DFT results

In the lab, HgCl (I4/mmm) shows a = 4.482, c = 10.91 Å (β). Within hybrid DFT (HSE06), calomel (HgCl) is found to have a lattice parameter a of 4.724 Å and a lattice constant c of 11.021 Å.

In the lab, Fe3C (Pnma) shows a formation enthalpy of 5 kcal/mol, or 0.0542 eV/atom (298 K). cementite (Fe3C) in Pnma was studied in r2SCAN0, where its E_f equals 0.24 eV/atom.

In the lab, FeTe2 (Pnnm) shows a formation enthalpy of -17.3 kcal/mol, or -0.25 eV/atom (ε, 298 K). marcasite FeTe2 was studied in MS2, where its E_f equals -0.33 eV/atom.

As measured, NbSn0.3333 (alloy, Pm-3n) has a formation enthalpy of -21.59 kJ/mol (298 K, Knudsen effusion mass spectrometry at high temperature). Within revPBE+D3, cubic Nb3Sn is found to have an E_f of -0.22 eV/atom.

As measured, CaSi2O5 (C2/c) has a = 6.342 Å (single crystal, single-crystal X-ray diffraction at room pressure, on the paper's own axes). Within r2SCAN+rVV10, titanite-type CaSi2O5 in C2/c is found to have a lattice parameter a of 6.326 Å, a b-axis lattice constant of 8.381 Å, a lattice constant c of 6.539 Å and a unit-cell angle β of 113.14 °.

delafossite CuInO2 in No. 166 was studied in revPBE+D3, where its ω_max(Γ) with LO-TO splitting equals 686 cm⁻¹.

calcite CaCO3 in R-3c was studied in DFT (r2SCAN), where its computed bandgap energy equals 5.77 eV.

Pb3(B3O7)(NO3) in No. 62 was studied in hybrid DFT (HSE06), where its computed minimum vertical gap between the valence and conduction bands equals 4.57 eV.